| Crystal | Space group | Case | Functional | Remark | Result | experimental value |
|---|---|---|---|---|---|---|
| monoclinic thiodithiazyl dichloride | No. 4 | - | r²SCAN+D4 | - | cell volume per atom 21.3 A^3/atom | - |
| tetragonal actinium oxybromide | No. 129 | - | hybrid DFT (HSE06) | - | calculated energy band gap 5.36 eV | - |
| tetragonal Zn$_{2}$GaPN$_{4}$ | No. 82 | - | r²SCAN+rVV10 | - | mass per unit volume 5.67 g cm⁻³; cohesive energy E$_{c}$ 4.29 eV per atom | - |
| BaSrMn2O6 | Fm-3m | - | DFT (r2SCAN) | - | net magnetization 0.00 Bohr magnetons per atom | - |
| Ba2ScRuO6 | No. 123 | - | DFT (r2SCAN) | - | mass per unit volume 6.31 g cm⁻³; formation energy with respect to competing phases 108 meV/atom; cohesive energy E$_{c}$ 5.81 eV per atom; D(E$_{F}$) 0.08 per eV per atom | - |
| Hg2TiI6 | P-1 | compare: mixture | RPBE | - | GGA-RPBE atomic volume 64.35 A^3/atom; formation energy computed using the RPBE functional -0.470 eV per atom | - |
| monoclinic TlAgCd$_{2}$S$_{4}$ | No. 7 | - | r²SCAN+rVV10 | - | formation energy per atom -0.48 eV per atom | - |
| cubic TcP$_{2}$O$_{7}$ | No. 205 | - | DFT (r2SCAN) | - | mass per unit volume 3.29 g cm⁻³; formation energy with respect to competing phases 47 meV/atom; cohesive energy E$_{c}$ 5.38 eV per atom | - |
| triclinic Na$_{2}$Hg$_{3}$F$_{12}$ | No. 2 | - | DFT (r2SCAN) | the magnetic order is undecided | max. atomic moment 0.32 Bohr magnetons; μ$_{0M}$ 0.00 T; magnetic energy difference ΔE = E$_{other}$ − E$_{FM}$ (lowest-energy other order) 0.0 meV per magnetic atom | - |
| rhombohedral CrVO$_{3}$ | No. 148 | - | r²SCAN+U+rVV10 | - | cell volume per atom 9.9 A^3/atom | - |
| MoO(OH) | Pmn21 | - | DFT (r2SCAN) | - | cell volume per atom 8.9 A^3/atom | - |
| alpha-Cs3Sb2Cl9 | P321 | - | DFT-PBE | - | mass per unit volume 3.15 g cm⁻³; formation energy with respect to competing phases -73 meV/atom; cohesive energy E$_{c}$ 2.93 eV per atom | - |
| monoclinic Sr$_{8}$NiSn | No. 5 | - | DFT (r2SCAN) | - | cell volume per atom 47.0 A^3/atom | - |
| triclinic Na$_{3}$(HPO$_{4}$)(H$_{2}$PO$_{4}$) | No. 1 | - | DFT (r2SCAN) | - | formation energy per atom -2.01 eV per atom | Na3(HPO4)(H2PO4) (phase not stated): formation enthalpy -788.2 kcal/mol (298 K) |
| BaSiN2 | Cmce | - | hybrid DFT (HSE06) | - | calculated energy band gap 4.12 eV | band gap 4.1 eV (powder, diffuse reflectance) |
| LuAlO3 | R-3 | compare: mixture | RPBE against the same mixture | - | E$_{RPBE}$(compound) − E$_{RPBE}$(competing-phase mixture) 23 meV/atom | - |
| monoclinic KCu$_{3}$RuSe$_{4}$ | No. 3 | - | DFT (r2SCAN) | - | net magnetization 0.00 Bohr magnetons per atom | - |
| orthorhombic Ag$_{2}$BiTeI$_{3}$ | No. 38 | - | r²SCAN+rVV10 | - | formation energy per atom -0.31 eV per atom | - |
| full-Heusler SnNi2Tm | - | no spin | DFT (r2SCAN) | - | cell volume per atom 16.1 A^3/atom | - |
| α-bismuth monoiodide | - | - | r²SCAN+rVV10 | - | mass per unit volume 6.93 g cm⁻³; formation energy with respect to competing phases 13 meV/atom; cohesive energy E$_{c}$ 2.33 eV per atom | - |
| NiWO4 | P2/c | - | DFT-PBE | - | mass per unit volume 7.82 g cm⁻³; formation energy with respect to competing phases 52 meV/atom; cohesive energy E$_{c}$ 5.95 eV per atom | - |
| SiO2 | I-42d | - | DFT-PBE | - | cell volume per atom 14.6 A^3/atom | SiO2 (P3221): volume 12.56 Å³/atom (298 K, diffraction) |
| rhombohedral Bi$_{2}$SF$_{4}$ | No. 166 | - | G0W0 with spin-orbit coupling | - | calculated energy band gap 2.86 eV | - |
| rhombohedral LiTl$_{2}$FeCl$_{6}$ | No. 166 | - | r²SCAN+U+rVV10 | - | max. atomic moment 4.06 Bohr magnetons; μ$_{0M}$ 0.00 T; magnetic energy difference ΔE = E$_{other}$ − E$_{FM}$ (lowest-energy other order) -7 meV per magnetic atom | - |